Os5Sc15C19 (space group #8) by r²SCAN+rVV10 -> volume 11.8 Å³/atom
OsB4 (space group #142) by HSE06 -> volume 7.8 Å³/atom
TaO(AsO4) (space group C2) by r2SCAN -> volume 12.4 Å³/atom
NaSiB6 (space group Imma) by r²SCAN+rVV10 -> volume 9.4 Å³/atom
ZnFe4Nb3Sb4 (space group #160) by r2SCAN -> volume 17.7 Å³/atom
Th2Te5 (space group Cmcm) by r²SCAN+D4 -> volume 31.9 Å³/atom
TlSe-type InTe by r²SCAN+rVV10 -> volume 32.0 Å³/atom; vs measured: InTe (Fm-3m): volume 29.22 Å³/atom (diffraction)
TaNaO2 (space group #11) by r2SCAN -> volume 11.1 Å³/atom
CaFe2O4-type La2BaO4 by SCAN -> volume 17.8 Å³/atom
GeRe2O6 (space group P-31m) by r²SCANh -> volume 9.7 Å³/atom
ScHf2N3 (space group P63/mmc) by r2SCAN -> volume 11.7 Å³/atom
TlNdO3 (space group R-3) by HSE06+D3 -> volume 15.0 Å³/atom
KNaSb2Se4 (space group P1) by r²SCAN+rVV10 -> volume 30.3 Å³/atom
Ba4HfAs4 (space group P-43n) by r2SCAN -> volume 35.5 Å³/atom
Ti2BaO3F4 (space group #12) by r²SCANh -> volume 13.3 Å³/atom
Ni8LaSr2CsP8 (space group #129) by r2SCAN -> volume 17.7 Å³/atom
NdOCl (space group P4/nmm) by r²SCAN+rVV10 -> volume 18.4 Å³/atom; vs measured: volume 18.25 Å³/atom (diffraction)
Bi2Ac (space group #12) by r²SCAN+rVV10 -> volume 34.7 Å³/atom
V6Cd3HgAg2Sr4O24 (space group #15) by r2SCAN -> volume 13.9 Å³/atom
Sn2Na2Rb2Sb2BrCl (space group #160) by HSE06+D3 -> volume 31.4 Å³/atom
PClF4 (space group Cmcm) by r²SCAN+rVV10 -> volume 15.9 Å³/atom
InYS2 (space group #166) by r²SCAN+rVV10 -> volume 25.3 Å³/atom
KNaLiAs (space group P-3m1) by r2SCAN -> volume 25.4 Å³/atom
ThNd7B48 (space group #123) by r2SCAN -> volume 10.0 Å³/atom
NbVO5 (space group P4/n) by r²SCAN+U -> volume 13.2 Å³/atom
tri-α-PbO2-type Ta2ZnO6 by r2SCAN -> volume 11.3 Å³/atom; vs measured: volume 11.32 Å³/atom (diffraction)
Au3V2N (space group #164) by r2SCAN -> volume 14.2 Å³/atom
Ir2La5B6 (space group #166) by r2SCAN -> volume 18.1 Å³/atom
Tc3OsN2 (space group #187) by r2SCAN -> volume 11.2 Å³/atom
La2NaSi2SBr (space group #160) by PBEsol -> volume 24.0 Å³/atom
Ca2AgNi2V2O12As (space group #73) by r²SCAN+U -> volume 11.9 Å³/atom
PtPdNi2O6 (space group #146) by r²SCAN+U -> volume 10.4 Å³/atom